Formula & Symmetry & experiment & Functional & Result \\
\hline
hexagonal FeGe & P6/mmm, no. 191 & FeGe (P213): volume = 12.89 Å³/atom (diffraction) & MACE-MPA-0 (machine-learned potential) & volume 14.2 Å³/atom \\
AuSn & Immm, no. 71 & AuSn (P63/mmc): formation enthalpy = -30.5 kJ/mol, or -0.158 eV per atom (at 273 K, by metal solution calorimetry) & DFT (PBEsol) & formation enthalpy -0.15 eV per atom \\